Calculated properties

Formula	Symmetry	Case	Method	Remark	Result	expt.
CrB-type CaSi	Cmcm	(001) surface, 3.9 Å film	r²SCAN	-	vacuum work function 2.8 eV	-
(101) tetragonal NiO surface	P4_2/mmc	7.3 Å thick layer	GGA-PBEsol	-	specific surface energy 1.2 J m-2	-
(100) tetragonal InPb4Te5 surface	I4/mmm	6.8 Å thick layer	GGA-PBEsol	-	specific surface energy 0.5 J m-2	-
(100) monoclinic ordered Hf0.5Ti0.5O2 surface	C2/m	15.1 Å thick layer	RPBE	doubtful: it includes the strain energy of another functional's geometry	specific surface energy 0.8 J m-2	-
orthorhombic Ag3Sn	-	-	DFT-LDA	-	density of electronic states g(E) within roughly 0.2 eV on either side of the Fermi level 0.268 states/eV per atom	-
SnGeSi4O12	C2	-	GGA-PBE	doubtful	calculated Eg 3.7 eV	-
WGeSi	-	slab cut parallel to the (100) plane, approximately 8 Å thick, with V on the outermost Ge sites	GGA-PBEsol	-	magnetization M 0.1 μB/atom	-
La2O3	P-3m1	(0001) surface, 5.9 Å film	PBE+D3(BJ)	-	IP 5.5 eV	-
tetragonal ordered Ge0.5Si0.5C	P-4m2	germanium-site gallium (GaGe), on 1 of 8 sublattice sites	r²SCAN	-	unit-cell edge length a 3.155 angstrom; c 4.476 angstrom; average of the 4 shortest interatomic distances from the doping site 2.012 angstrom; relative change in volume per atom 0.327 %	-
rhombohedral Ba2N	R-3m	-	PW91	-	density of electronic states g(E) within roughly 0.2 eV on either side of the Fermi level 0.656 states/eV per atom; mean carrier speed at the Fermi energy 2.767 10⁵ m/s	-
rock-salt ZnO	Fm-3m	-	HSE06@PBE	-	calculated minimum direct band gap 3.467 eV	ZnO (P63mc): band gap 3.34 eV
trigonal TaNb2C3	P-3m1	niobium-site titanium (TiNb), on 1 of 8 sublattice sites	r²SCAN	-	density of electronic states g(E) within roughly 0.4 eV on either side of the Fermi level 0.333 states/eV per atom	-
cubic Fe7Co	Im-3m	neutral missing cobalt atom (VCo), 32 atoms per supercell	GGA-PBEsol	-	mean outward relaxation of the nearest neighbours around the defect -0.064 angstrom; largest displacement magnitude among host-lattice atoms 0.064 angstrom	-
rhombohedral SrCaIr3O8	R3m	oxygen-site chlorine (ClO) (site 3 of 4), on 1 of 16 sublattice sites	GGA-PBE	doubtful: it includes the strain energy of another functional's geometry	substitution energy 2.0 eV	-
(11-20) rhombohedral In2SiS surface	R3m	6.4 Å thick layer	r²SCAN+rVV10	-	CBM depth below vacuum 4.6 eV	-
rhombohedral AsSbSe2Te	R3m	ultrathin sheet, 1L	PBE+D3(BJ)	doubtful	CBM depth below vacuum 4.6 eV	-
(010) monoclinic ordered AlP0.5As0.25Sb0.25 surface	Cm	8.1 Å thick layer	PBE+D3(BJ)	-	CBM depth below vacuum 4.1 eV	-
(0001) D019 Zr3Al surface	-	10.0 Å thick layer	r²SCAN	-	density of electronic states g(E) within roughly 0.2 eV on either side of the Fermi level 1.416 states/eV per atom	-
CuSnAs2	I-42d	-	rev-vdW-DF2	doubtful: it includes the strain energy of another functional's geometry	formation energy 0.0 eV/atom	-
cubic Mn3W	Fm-3m	-	GGA-PBEsol	-	crystal density 12.01 g/cm³; average nearest-neighbor distance 2.502 angstrom; unit-cell edge length a 5.778 angstrom; average bond length from W to its 8 closest atoms 2.502 angstrom; average bond length from Mn to its 8 closest atoms 2.502 angstrom	-
trigonal HfTe2	P-3m1	ultrathin sheet, 1L	DFT-LDA	-	vacuum work function 5.0 eV	-
GeSb2Se2Te2	-	neutral missing germanium atom (VGe) in a sheet, 28-atom supercell, referenced to the pure elements	r²SCAN+rVV10	doubtful: it includes the strain energy of another functional's geometry	ΔEf 0.4 eV	-
orthorhombic SnF2	-	-	GGA-PBEsol	-	V/N 18 Å3/atom	volume 18.11 Å³/atom (diffraction)
orthorhombic HfTi2VO8	Cmmm	neutral missing oxygen atom (Va_O) (next to 2 Ti and 1 V), 24 atoms per supercell	DFT-LDA	doubtful	density of electronic states g(E) within roughly 0.4 eV on either side of the Fermi level 0.399 states/eV per atom; DOS spin polarization near EF 62.78 %; largest on-site spin moment 1.458 μB	-
(010) orthorhombic Hg2ZnTe3 surface	Imm2	6.9 Å thick layer	PBE+D3	-	specific surface energy 0.3 J m-2	-
(10-10) 1T-NiTe2 surface	P-3m1	10.0 Å thick layer	GGA-PBEsol	-	vacuum work function 4.8 eV	NiTe2 (P-3m1): work function 4.5 eV (single crystal, (0001) face, 300 K, low-energy cutoff in two-photon photoemission)
rhombohedral KNbO3	R3m	Ti substituting for Nb, 1 in 7	WC	-	net magnetic moment of the simulation cell (spin only) 0.985 μB; largest on-site spin moment 0.091 μB	-
monoclinic V2SbTeS	P2_1/m	-	rSCAN	-	density of electronic states g(E) within roughly 0.4 eV on either side of the Fermi level 0.582 states/eV per atom	-
rhombohedral Sc3InO6	R3	neutral missing indium atom (VIn), 40 atoms per supercell	GGA-PBE	-	mean outward relaxation of the nearest neighbours around the defect 0.210 angstrom; largest displacement magnitude among host-lattice atoms 0.311 angstrom	-
Y2GaSn2As	Amm2	(010) surface, 4.4 Å film	MACE-MPA-0 (machine-learned potential)	-	specific surface energy 0.7 J m-2	-
trigonal TaWS2Se2	P3m1	selenium-site bismuth (BiSe) (next to 3 W), on 1 of 8 sublattice sites	r²SCAN+D3(BJ)+SOC	doubtful	density of electronic states g(E) within roughly 0.4 eV on either side of the Fermi level 0.467 states/eV per atom	-
(110) tetragonal ordered Hf0.5Zr0.5C surface	P4/mmm	9.4 Å thick layer	LDA (VWN)	doubtful: it includes the strain energy of another functional's geometry	specific surface energy 2.1 J m-2	-